First-principles data

With r²SCAN, we obtain for orthorhombic Fe6AlGe (Pmmn, no. 59) a crystallographic density Dx of 7.45 g/cc, a ΔE vs. competing phases of 36 meV atom⁻¹, a cohesive energy per atom of 4.53 eV/atom and a DOS at the Fermi level of 0.59 per eV per atom.
With r2SCAN+rVV10, we obtain for monoclinic La3GeTe2 (1 3 1) (C2/m, no. 12) an electron work function of 3.04 eV.
With a learned potential, on a structure that the potential relaxed and DFT didn't, we obtain for cubic Sc2PtSn (Fm-3m, no. 225) an equilibrium volume V0 from ML force field relaxation only (no DFT relaxation) of 19.59 Å3/atom, a MLFF formation energy E_form of the MLFF-optimised structure without DFT re-optimisation of -0.866 eV/atom and a ML-potential decomposition energy (negative if stable, structure relaxed by the potential and not by DFT) of 147 meV atom⁻¹.
With r²SCAN, we obtain for the (0 0 1) surface plane of monoclinic zirconium monosulfide (ZrS) (C2/m, no. 12) an electron work function of 4.54 eV.
Calculations on tetragonal Fe3NiAl4 (1 0 0) (P4/mmm, no. 123) with r²SCAN yield a γ_surf of 1.94 J/m².
Calculations on rhombohedral Ba3NF3 (2-1-16) (R-3, no. 148) with r2SCAN+rVV10 yield a γ_surf of 0.42 J/m².
With r²SCAN, we obtain for tetragonal Mn3Pt4Ga (I4/mmm, no. 139) an atomic volume of 14.7 Å3/atom.
Calculations on rhombohedral Ba8Ta16PoO24(PO3)(PO4)15 (R3, no. 146) with r²SCAN yield a formation enthalpy of -2.92 eV/atom.
With r²SCAN, we obtain for cubic Mg3Cu2 (1 1 1) (P4_132, no. 213) a γ_surf of 1.04 J/m².
With r²SCAN, we obtain for orthorhombic YAgF4 (1 0 1) (Pnma, no. 62) a γ_surf of 0.63 J/m².
Calculations on trigonal Ga2SbS2 (P-3, no. 147) with r2SCAN+D4 yield a magnetic moment per atom of 0.00 μB per atom.
Calculations on tetragonal BeCN2 (I-4m2, no. 119) with r²SCAN yield an atomic volume of 9.4 Å3/atom.
Calculations on monoclinic indium oxyfluoride (InOF) (P2_1/c, no. 14) with r2SCAN+rVV10 yield an atomic volume of 13.5 Å3/atom. Experimentally, InOF (Fddd) has a volume of 12.48 Å³/atom (diffraction).
With r²SCAN, we obtain for tetragonal Zr2SiAsSe2 (P-4m2, no. 115) a formation enthalpy of -1.20 eV/atom.
With r²SCAN, we obtain for monoclinic magnesium metastannate (MgSnO3) (P2_1/c, no. 14) a formation enthalpy of -2.28 eV/atom.
Calculations on orthorhombic tin monosulfide (SnS) (Pca2_1, no. 29) with r2SCAN+rVV10 yield an atomic volume of 27.0 Å3/atom. In the lab, SnS (Pnma) shows a volume of 24.19 Å³/atom (diffraction).
With RPBE, we obtain for rhombohedral CrRhO3 (0001) (R-3, no. 148) (remark: on (0001), nearest to Cr and O) a RPBE energy barrier for dissociative chemisorption of CO2(g) of 1.68 eV, an activation barrier Ea for CO2(ads) dissociation calculated with the RPBE functional of 1.87 eV, a transition-state energy ETS for dissociative adsorption of CO2 with the RPBE functional of 1.68 eV and a RPBE dissociative adsorption energy of CO2 (adjacent fragments) of 0.72 eV.
Calculations on cubic Li5AlHF7 (P2_13, no. 198) with r²SCAN yield an atomic volume of 9.5 Å3/atom.
With r2SCAN+rVV10, we obtain for monoclinic Pb2WO5 (Cc, no. 9) a rigidity modulus of 30 GPa and an elastic modulus (E) of 78 GPa.
Calculations on tetragonal Mg10Sb2Te7 (I-4m2, no. 119) with r2SCAN+rVV10 yield a formation enthalpy of -0.88 eV/atom.
With HSE, we obtain for orthorhombic Al7As4PS3 (Pmc2_1, no. 26) a calculated minimum direct band gap of 3.13 eV and a bandgap calculated with spin–orbit coupling (SOC) of 2.85 eV.
With r2SCAN+U, we obtain for monoclinic BiMg2V3O12 (C2/c, no. 15) a crystallographic density Dx of 4.33 g/cc and a ΔE vs. competing phases of 58 meV atom⁻¹.
Calculations on orthorhombic Sc3Cu11 (Immm, no. 71) with r²SCAN yield a formation enthalpy of -0.14 eV/atom.
With band alignment (HSE06, as a correction to r2SCAN+rVV10), we obtain for monoclinic LiCuSiS3 (1 0 0) (P2_1, no. 4) (against: water) a HSE06 driving force for photocatalytic H₂ evolution at pH 7 of 1.32 eV, a depth of the valence band edge below the water oxidation level at pH 7 with the HSE06 hybrid functional of 0.55 eV and a HSE06 limiting driving force for water splitting at pH 7 on the most stable surface of 0.55 eV.
Calculations on B-type dysprosium oxide (4 0 1) with r²SCAN yield a γ_surf of 1.10 J/m².
Calculations on a neutral B vacancy in BaBPO5 (P3221) (B-rich) with r²SCAN yield a formation energy of 9.19 eV.
With the study of doping limits (r2SCAN+rVV10, against HSE06's band edges), we obtain for rhombohedral RbDyS2 (R-3m, no. 166) a VBM-referenced Fermi energy at the hole-doping limit of -0.16 eV, a CBM energy minus n-type Fermi-level pinning energy of -0.93 eV and a larger of the doping-limit offsets EC − E_lim(n) and E_lim(p) − EV of -0.16 eV.
Calculations on Mg3Mo3O8 (P21) with r2SCAN+U yield a formation enthalpy of -2.42 eV/atom.
With r²SCAN, we obtain for orthorhombic YHf2Re6 (3 1 0) (Cmcm, no. 63) an electron work function of 3.71 eV.
With GGA-PBEsol, we obtain for hexagonal Cu4S3 (10-10) (P6_3/m, no. 176) an electron work function of 5.87 eV.
With r2SCAN+rVV10, we obtain for the (001) surface of AgSeO3 (C2/m) an electron work function of 5.48 eV.
Calculations on tetragonal TaPd5Te2 (0 0 1) (I4/mmm, no. 139) with RPBE yield an energy of hydrogen adsorption with the revised Perdew–Burke–Ernzerhof (RPBE) functional of 1.04 eV.